Simulation summary

crystal & space group & experiment & method & aggregate shear modulus [GPa] & isotropic Young's modulus [GPa] & ν (polycrystalline) & C$_{11}$ [GPa] & C$_{12}$ [GPa] & C$_{13}$ [GPa] \\
\hline
CuInTe2 & I-42d & Young's modulus 64 GPa (chalcopyrite, ultrasound), Poisson's ratio 0.313 & HSEsol & 22.8 & 59.7 & 0.310 & 71.4 & 43.0 & 42.7 \\